| formula | symmetry | system | functional | result | experiment |
|---|---|---|---|---|---|
| cubic Na₂S | - | ε_biax = -3% in the (110) plane | DFT (PBEsol) | atomic volume 22 Å³ per atom | unstrained Na2S (Fm-3m): volume 23.39 Å³/atom (diffraction) |
| rubidium lithium selenide RbLiSe | P4/nmm | - | DFT (PBEsol) | effective mass of electrons 0.25 m_e | - |